First-principles data

When Pd6CuAl2 in Fmmm, no. 69 is calculated with DFT-HSE06, the calculated band gap is 0.00 eV. We ran rVV10 on Bi_{Te} in InGaSTe in P-6m2, no. 187 (substitution level 1/8) (remark: doubtful: the moment doesn't fit the electron count, so bands are partly filled on this k-mesh) and found that its calculated gap between filled and empty levels is 0.000 eV. We ran DFT-HSE06 on Ag_{Co} in C15 NbCo2 in Fd-3m, no. 227 (substitution level 1/16) and found that its substitution energy is 1.18 eV. We ran r2SCAN+SOC on Zr substituting for La in LaYBi in I4/mmm (1 in 10) and found that its density of states within about 0.4 eV of the Fermi level is 0.895 states/eV per atom. When a neutral O vacancy (next to 1 As and 2 Co) in CoAsO4 in Pnc2 (48-atom cell) is calculated with GW (G₀W₀@r2SCAN), the calculated widest gap near the Fermi level is 1.769 eV and the calculated gap between filled and empty levels is 1.769 eV. We ran DFT-r2SCAN on Fe_{W} (4-fold site) in La2W3O12 in C2/c, no. 15 (substitution level 1/6) and found that its calculated widest gap near the Fermi level is 1.811 eV and its calculated gap between filled and empty levels is 1.811 eV. We ran DFT-r2SCAN on Ti4MnCo5 in P4/mmm, no. 123 and found that its density of states within about 0.2 eV of the Fermi level is 0.432 states/eV per atom, its spin polarisation near the Fermi level is 64.97 %, its shear modulus (Hill average) is 91.52 GPa, its Young's modulus (Hill average) is 230.6 GPa, its elastic constant C11 is 267.4 GPa and its elastic constant C12 is 110.9 GPa. When InGa2BAs4 in R3m is calculated with r2SCAN+D3(BJ) (remark: doubtful: it includes the strain energy of another functional's geometry), the energy of formation is -0.13 eV/atom. We ran vdW-DF2 on H4NI in P4/nmm and found that its volume is 14.7 Å³/atom. When a (010)-oriented slab of Ba4Ag2N (roughly 12 angstroms thick, using the ordered phase's crystallographic axes) is calculated with DFT-r2SCAN, the work function is 2.10 eV. When MoIr2Co in Amm2, no. 38 is calculated with r2SCAN+rVV10, the density of states within about 0.4 eV of the Fermi level is 0.583 states/eV per atom, the spin polarisation near the Fermi level is 11.96 % and the largest spin moment on one atom is 1.544 μB. We ran DFT-HSE06 on Br_{Se} (site 2 of 3) in HfSn3S5Se3 in Cm, no. 8 (substitution level 1/6) (remark: doubtful: it includes the strain energy of another functional's geometry) and found that its substitution energy is -0.12 eV. When a (100)-oriented Ca2ZrO4 surface in Pbam, no. 55 (14.2 Å thick layer) is calculated with DFT-HSE06, the calculated smallest direct gap is 3.807 eV. When RhCo4Pt3 in C2/m, no. 12 is calculated with DFT-PBEsol, the volume is 12.8 Å³/atom. We ran DFT-PBEsol on a neutral Pd vacancy in Ti6PdAu in Pm-3 (32-atom cell) and found that its density of states within about 0.4 eV of the Fermi level is 1.231 states/eV per atom. We ran DFT-r2SCAN on ZrMn6AlIn5 in P-6m2, no. 187 and found that its volume is 18.7 Å³/atom. When Sc2Se2Te in Immm is calculated with DFT-PBEsol, the shear modulus (Hill average) is 29.98 GPa, the Young's modulus (Hill average) is 73.67 GPa, the Poisson's ratio (Hill average) is 0.229, the longitudinal speed of sound in a polycrystal is 4.199 km/s, the transverse speed of sound in a polycrystal is 2.491 km/s and the elastic Debye temperature is 277.9 K. We ran HISS on a (11-20)-oriented LaScNi2Si2 surface in P-3m1, no. 164 (4.1 Å thick layer) and found that its calculated band gap is 0.00 eV. When neutral V_{La} in LaF2I in R-3m, no. 166 (supercell size: 32 atoms) is calculated with DFT-r2SCAN, the net spin moment of the cell is 1 μB and the largest spin moment on one atom is 0.220 μB. We ran r2SCAN+rVV10 on the (110) surface of Ca3SiO4Br2 in P-1 (8.8 Å film) (remark: doubtful: it includes the strain energy of another functional's geometry) and found that its surface energy is 0.85 J/m2. We ran DFT-PBEsol on a (0001)-oriented Eu surface in P6_3/mmc, no. 194 (12.2 Å thick layer) and found that its work function is 2.83 eV. In experiments on Eu (bcc, Im-3m), the work function is 2.5 eV (photoemission). We ran DFT-PBEsol on a neutral Cu vacancy in Cu6CrO8 in Fm-3m (30-atom cell) and found that its mean outward shift of the defect site's first shell of neighbours is 0.122 Å and its largest shift of a host atom is 0.132 Å. When a (100)-oriented SrMg2PtGe surface in I4mm, no. 107 (8.8 Å thick layer) is calculated with r2SCAN+SOC, the density of states within about 0.2 eV of the Fermi level is 0.470 states/eV per atom. We ran DFT-HSE06 on a sheet of SrGe2I6 and found that its ionization energy is 6.51 eV. When Sb_{Te} (site 2 of 3) in ordered HfS0.5Te1.5 in Pm, no. 6 (substitution level 1/12) is calculated with BEEF-vdW, the substitution energy is 1.45 eV. We ran DFT-PBEsol on V3Sn5Ge in C2 and found that its density of states within about 0.4 eV of the Fermi level is 0.666 states/eV per atom, its spin polarisation near the Fermi level is 6.40 %, its shear modulus (Hill average) is 64.96 GPa, its Young's modulus (Hill average) is 163.3 GPa, its highest zone-centre vibration of the computed cell is 235.8 cm⁻¹ and its largest spin moment on one atom is 0.383 μB. We ran HSE03 on a neutral Y vacancy (16-fold site) in Y3RhSi3 in P-1 (28-atom cell) and found that its density of states within about 0.4 eV of the Fermi level is 0.500 states/eV per atom. When neutral F_{i} in MnZnFe4O8 in F-43m, no. 216 (28-atom supercell, referenced to the pure elements) is calculated with optPBE-vdW (remark: doubtful: it includes the strain energy of another functional's geometry), the defect formation energy is -0.19 eV. When the (10-10) surface of URuGa in P-62m (17.4 Å film) is calculated with DFT-PBEsol, the net moment is 0.51 μB/atom. When neutral V_{Sn} (site 3 of 4) in Sn12GeSiO16 in P3m1, no. 156 (supercell size: 30 atoms) is calculated with DFT-r2SCAN, the calculated widest gap near the Fermi level is 1.835 eV and the calculated gap between filled and empty levels is 0.000 eV. We ran DFT-r2SCAN on a (100)-oriented Ga2BN3 surface in Imm2, no. 44 (8.8 Å thick layer) and found that its mean distance to the nearest neighbour is 1.659 Å, its distance between the film's outermost nuclei is 7.410 Å and its shortest distance between two atoms is 1.455 Å. We ran SCAN+rVV10 on a neutral Ag vacancy in AgFeI4 in I-4 (30-atom cell) (remark: not the ground state) and found that its net spin moment of the cell is 24 μB and its largest spin moment on one atom is 3.651 μB.